| compound | space group | system | method | remark | result | expt. |
|---|---|---|---|---|---|---|
| C₁₈H₁₀Se₂ | P2₁/c | - | r²SCAN+D3(BJ) | - | density 1.987 g/cm³; mean distance to the nearest neighbour 1.219 Å; lattice constant a 9.107 Å; lattice constant b 6.077 Å; lattice constant c 13.40 Å; β of the conventional cell 120.0 ° | - |
| Zn₂SnSSe₂ | Imm2 | - | r2SCAN | - | density 5.856 g/cm³; mean distance to the nearest neighbour 2.594 Å; lattice constant a 3.803 Å; lattice constant b 5.699 Å; lattice constant c 11.50 Å; mean distance from the Zn site to its 6 nearest neighbours 2.707 Å | - |
| Co₃Ga₂Al | I4/mmm | I4/mmm atomic arrangement with 56% mixed pairs | r2SCAN | - | density 8.332 g/cm³; mean distance to the nearest neighbour 2.450 Å; lattice constant a 4.008 Å; lattice constant c 17.04 Å | - |
| Sc₂MnCuSi₄ | Amm2 | - | PBEsol | - | density 4.697 g/cm³; mean distance to the nearest neighbour 2.457 Å; lattice constant a 6.160 Å; lattice constant b 3.900 Å; lattice constant c 9.439 Å; mean distance from the Si site to its 12 nearest neighbours 2.736 Å | - |
| rosiaite-type NiSb2O6 | P-31m | - | PBEsol | - | density 6.492 g/cm³; mean distance to the nearest neighbour 2.018 Å; lattice constant a 5.184 Å; lattice constant c 4.376 Å; mean distance from the Ni site to its 6 nearest neighbours 2.111 Å | a = 5.076, c = 4.533 Å (powder XRD) |
| La₃LuBiSb₃ | Amm2 | - | r2SCAN | - | density 7.141 g/cm³; mean distance to the nearest neighbour 3.188 Å; lattice constant a 4.580 Å; lattice constant b 12.95 Å; lattice constant c 9.145 Å; mean distance from the Lu site to its 6 nearest neighbours 3.158 Å | - |
| P₂Se₅ (phosphorus pentaselenide) | C2/m | - | rev-vdW-DF2 | - | density 4.704 g/cm³; mean distance to the nearest neighbour 2.395 Å; lattice constant a 12.79 Å; lattice constant b 3.571 Å; lattice constant c 7.874 Å; β of the conventional cell 116.3 ° | - |
| CaWS₄ | P2/c | - | HSE06 | - | density 4.395 g/cm³; mean distance to the nearest neighbour 2.380 Å; lattice constant a 6.358 Å; lattice constant b 6.721 Å; lattice constant c 6.390 Å; β of the conventional cell 102.9 ° | - |
| L12-ordered CoPt₃ | - | (110) in-plane biaxial strain of +2% | PBEsol | - | density 18.61 g/cm³; mean distance to the nearest neighbour 2.667 Å; shortest distance from Co to its first shell of neighbours 2.667 Å; longest distance from Co to its first shell of neighbours 2.760 Å; strain normal to the (110) plane -1.457 % | - |
| Ti2MoPt | P4/mmm | - | r2SCAN | - | density 10.30 g/cm³; mean distance to the nearest neighbour 2.710 Å; lattice constant a 3.168 Å; lattice constant c 6.213 Å; mean distance from the Pt site to its 14 nearest neighbours 2.926 Å | - |
| rock-salt lead(II) sulfide | - | (110) in-plane biaxial strain of +1% | r2SCAN | - | density 7.360 g/cm³; mean distance to the nearest neighbour 2.991 Å; shortest distance from S to its first shell of neighbours 2.991 Å; longest distance from S to its first shell of neighbours 3.017 Å; strain normal to the (110) plane -0.748 % | unstrained PbS (Fm-3m): density 7.61 g/cm³ (298 K) |
| Mn14FeAl | Amm2 | - | PBEsol | doubtful | density 8.392 g/cm³; mean distance to the nearest neighbour 2.367 Å; lattice constant a 8.013 Å; lattice constant b 4.882 Å; lattice constant c 8.618 Å; mean distance from the Al site to its 12 nearest neighbours 2.502 Å | - |
| Ca4NiCo3 | Pmm2 | - | PBEsol | - | density 3.873 g/cm³; mean distance to the nearest neighbour 2.514 Å; lattice constant a 3.939 Å; lattice constant b 4.289 Å; lattice constant c 10.04 Å; mean distance from the Co site to its 2 nearest neighbours 2.166 Å | - |
| Ni₃Co₄Pt₃ | P3m1 | - | PBEsol | - | density 13.60 g/cm³; mean distance to the nearest neighbour 2.495 Å; lattice constant a 2.616 Å; lattice constant c 20.53 Å; mean distance from the Ni site to its 12 nearest neighbours 2.543 Å | - |
| Na₂BrI | R3̄m | - | PBEsol | - | density 3.592 g/cm³; mean distance to the nearest neighbour 3.044 Å; lattice constant a 4.355 Å; lattice constant c 21.34 Å; shortest distance from Na to another atom 3.005 Å | - |
| CoNi₅S₈ | F4̄3m | +1.6% axial strain in the [110] direction | r2SCAN | - | density 4.912 g/cm³; mean distance to the nearest neighbour 2.180 Å; shortest distance from S to its first shell of neighbours 2.128 Å; longest distance from S to its first shell of neighbours 2.289 Å; mean transverse strain -0.486 % | - |